Calculated properties

crystal & symmetry & case & experiment & theory & remark & result \\
\hline
EuMg2Ag4 & I4/mmm & - & - & r2SCAN meta-GGA & - & net spin moment 1.01 μ_B/atom \\
TaCo & R-3m & - & - & DFT-LDA & doubtful: it includes the strain energy of another functional's geometry & formation energy from the elements 0.23 eV/atom \\
O$_2$Zr & P4$_2$/nmc, No. 137 & [001], [110] shear strain component = +2.25% & - & MS1 & - & strain energy per atom 0.313 meV/atom; stress in shear 0.384 GPa \\
Al$_3$Hf$_4$Ti & Fmmm, No. 69 & +4.5% (001) biaxial strain, out-of-plane dimension fixed & - & DFT (PBEsol) & - & electronic density of states near the Fermi level (within about 0.2 eV) 1.062 states/eV per atom; strain energy per atom 53.53 meV/atom; mean in-plane normal stress in the tension-positive convention 9.617 GPa \\
CeSb$_5$ & C2/m, No. 12 & - & - & PBEsol+D4 & - & electronic density of states near the Fermi level (within about 0.4 eV) 1.316 states/eV per atom \\
GeNaP & R3m, No. 160 & - & - & PET-OMat-S (machine-learned potential) & - & bulk modulus 38 GPa \\
FeK$_2$Se$_2$ & Ibam, No. 72 & - & - & HSE06 hybrid DFT & - & net spin moment 0.80 μ_B/atom \\
AuV & P2$_1$/m, No. 11 & - & - & MACE-MPA-0 (machine-learned potential) & doubtful & V/N 15.7 A^3/atom \\
HfO$_4$Sn & Pm, No. 6 & - & - & HSEsol & - & V/N 11.3 A^3/atom \\
Pt2FeSi & Fmmm & - & - & PET-OMat-S (machine-learned potential) & - & lowest ω$_{opt}$(Γ) (< 0 if imaginary) 34.30 cm-1 \\
HTT La$_2$NiO$_4$ & - & +3% axial strain in the [001] direction & unstrained La2NiO4 (K2NiF4 type, I4/mmm): band gap = 4.0 eV & HSE06 hybrid DFT & not the ground state; doubtful & computed band-gap energy 0.79 eV \\
O$_2$Si & P2$_1$2$_1$2$_1$, No. 19 & -0.5% biaxial strain parallel to (001) & - & non-SCC DFTB (tight binding) & - & strain energy per atom 0.087 meV/atom; mean in-plane normal stress in the tension-positive convention -0.254 GPa \\
Cu$_2$Ni$_3$ & R$\bar{3}$m, No. 166 & - & - & MACE-MPA-0 (machine-learned potential) & - & V/N 11.3 A^3/atom \\
CoMn & Pm$\bar{3}$m, No. 221 & +4.5% [001] uniaxial strain, lateral dimensions fixed & - & r2SCAN meta-GGA & - & net spin moment 2.03 μ_B/atom \\
PdPt$_3$Se$_8$ & R$\bar{3}$, No. 148 & - & - & r2SCAN meta-GGA & - & V/N 19.8 A^3/atom \\
double perovskite CuO$_6$Sr$_2$W & - & +0.75% biaxial strain parallel to (100) & unstrained CuO6Sr2W (I4/m): a = 5.429, c = 8.415 Å (diffraction) & r2SCAN meta-GGA & - & c-axis lattice parameter 8.669 Å; density ρ 6.829 g/cm³; average nearest-neighbour interatomic distance 2.074 Å; shortest Sr–X distance (X in the first shell) 2.648 Å; longest Sr–neighbour distance in the first coordination sphere 2.724 Å; strain perpendicular to the (100) plane -0.538 % \\